Formula & Space group & Case & Method & Remark & Result & measured \\
\hline
BaHfPb₂O₆ & P4mm & - & DFT-PBEsol & - & average volume per atom 14.9 A^3/atom & - \\
HgZn₅Se₄Te₂ & P31m & - & SevenNet-l3i5 (machine-learned potential) & without LO-TO splitting & highest-frequency Γ mode without LO–TO splitting 199 cm-1 & - \\
RuPt & P4/mmm & under +1.12% shear between [001] and [100] & vdW-DF-C09 & - & density of states N(E) averaged over approximately E_F ± 0.2 eV 1.365 states/eV per atom; ⟨v_F⟩ 4.763 10⁵ m/s; strain energy per atom 1.248 meV per atom; shear stress τ 2.433 GPa & - \\
fluorite-type AuIn₂ & - & [111] axis strained uniaxially by -1.5% & DFT-r2SCAN & - & lattice parameter a 6.567 angstrom; density 10.01 g/cm3; ⟨d_NN⟩ 2.827 angstrom; shortest center-to-vertex distance in the In coordination polyhedron 2.827 angstrom; maximum distance from In to its first-shell neighbors 2.849 angstrom; mean transverse strain ε_trans 0.544 % & unstrained AuIn2 (Fm-3m): density 10.3 g/cm³; unstrained AuIn2 (fluorite, Fm-3m): a = 6.52 Å (298 K) \\
In2HfBr5I & I4mm & - & TASK & - & calculated E_gap 3.37 eV & - \\
Mg₃ZnHg₂S₄Se₂ & P1 & - & AM05 & - & calculated E_gap 1.69 eV & - \\
C₁₈H₁₂N₄ & P1̄ & at p = 1 GPa & r2SCAN+D3(BJ)-ATM & - & average volume per atom 9.9 A^3/atom & C18H12N4 (P-1) at ambient pressure: volume 11.19 Å³/atom (295 K, diffraction) \\
MgGa₂O₄ (magnesium gallate) & Pnma & - & PET-OMAD-S (machine-learned potential) & - & average volume per atom 9.5 A^3/atom & - \\
TiMoTaC₃ & C2/c & - & MS-PBEl & - & density of states N(E) averaged over approximately E_F ± 0.4 eV 0.380 states/eV per atom & - \\
Co₂Pt & P3̄m1 & under biaxial strain of +1% in the (0001) plane & r2SCAN-L & - & average volume per atom 12.9 A^3/atom & - \\
C20H8Br2Mn2O8S2 & P-1 & - & LDA+U & doubtful & harmonic mean of the directional hole effective masses 4.839 m_e & - \\
Pd₂CuSn & Pmmm & - & DFT-r2SCAN & - & average volume per atom 15.5 A^3/atom & - \\
Au₃Sn & I4/mmm & - & mTASK & - & density of states N(E) averaged over approximately E_F ± 0.2 eV 0.255 states/eV per atom; ⟨v_F⟩ 10.39 10⁵ m/s & - \\
TiNi₂Si₃ & R3m & at p = 1.5 GPa & DFT-r2SCAN & - & average volume per atom 13.5 A^3/atom & - \\
Ba₂CdO₃ & Pnma & - & BLYP & - & softest optical mode frequency at q = 0 (negative if unstable) 42.72 cm-1 & - \\
PbSnTe2 & C2/m & - & B1WC & doubtful: it includes the strain energy of another functional's geometry & relative energy vs. C2/m ordering -0.165 meV per atom & - \\